Simulation summary

When monoclinic GaAlS₃ (space group #9) ((001) biaxial strain, ε = +0.75%) is calculated with r2SCAN meta-GGA, the mean atomic volume is 22.1 Å³/atom.
We ran DFT (PBEsol) on orthorhombic MgCu₂SiSe₄ (space group #31) (-4.5% [100] uniaxial strain) and found that its mean atomic volume is 21.3 Å³/atom. As measured, unstrained MgCu2SiSe4 (Pmn21) has a volume of 21.98 Å³/atom (293 K, diffraction).
We ran DFT (PBE) on rock-salt TiN (+0.8% [111] uniaxial strain) and found that its mean atomic volume is 9.6 Å³/atom. Measurements on unstrained TiN (Fm-3m) find a volume of 9.51 Å³/atom (diffraction).
When cubic Ga₃AlN₄ (space group #215) ((001) biaxial strain, ε = +1.6%) is calculated with vdW-DF, the mean atomic volume is 12.1 Å³/atom.
When α-Sn (space group #227) is calculated with DFT (PBEsol), the mean atomic volume is 34.7 Å³/atom. In experiments on it, the volume is 34.19 Å³/atom (diffraction).
We ran DFT (PBEsol) on tetragonal ScNbS₄ (space group #119) (pressurized to 3 GPa) and found that its mean atomic volume is 19.9 Å³/atom.
We ran r2SCAN meta-GGA on ReO3-type WO₃ and found that its mean atomic volume is 13.7 Å³/atom. Experimentally, WO3 (P21/c) has a volume of 13.24 Å³/atom (diffraction).
When Si2GeO6 (space group C222) (+1% biaxial strain in the (010) plane) is calculated with DFT-LDA, the mean atomic volume is 14.6 Å³/atom.
When ZrTiNb4N6 (space group C2) is calculated with DFT (PBEsol), the mean atomic volume is 10.5 Å³/atom.
We ran DFT (PBE) on cubic SnSi₇ (space group #215) ((001) biaxial strain, ε = -0.5%) and found that its mean atomic volume is 22.0 Å³/atom.
We ran rigid-ion Morse (force field) on orthorhombic SnSiO₄ (space group #65) ((010) biaxial strain, ε = +2.4%) and found that its mean atomic volume is 10.5 Å³/atom.
We ran PET-OMat-S (machine-learned potential) on hieratite (K₂SiF₆) and found that its mean atomic volume is 15.6 Å³/atom. When it is measured, the volume is 14.47 Å³/atom (diffraction).